Calculated properties

compound & symmetry & measured & functional & result \\
\hline
Ca3B2O4F4 & C2 & - & r²SCAN+rVV10 & crystal density 2.97 g cm⁻³; ΔE vs. competing phases 38 meV/atom; E$_{coh}$ 6.17 eV atom⁻¹ \\
manganous sulfate & Pmn2$_{1}$ & MnSO4 (Cmcm): volume 12.09 Å³/atom (diffraction) & hybrid DFT (HSE06) & cell volume per atom 12 Å³/atom \\